Calculated properties

[r²SCAN] TaO2F in P3121: bulk modulus K = 122 GPa [experiment: TaO2F (Pm-3m): bulk modulus = 36 GPa]
[r2SCAN with spin-orbit coupling, self-consistent] Fe7IrO12 in R3: magnetic anisotropy energy density K calculated self-consistently with r²SCAN = 2.22 MJ/m³, magnetocrystalline anisotropy energy (MAE) per magnetic atom from self-consistent r²SCAN calculations = 0.407 meV
[r²SCAN] SrF₂ in Amm2: atomic volume = 15 Å³ per atom [experiment: SrF2 (Fm-3m): volume = 15.54 Å³/atom (diffraction)]
[r²SCAN] CoAl₃O₆ in R32: calculated minimum direct energy gap = 2.40 eV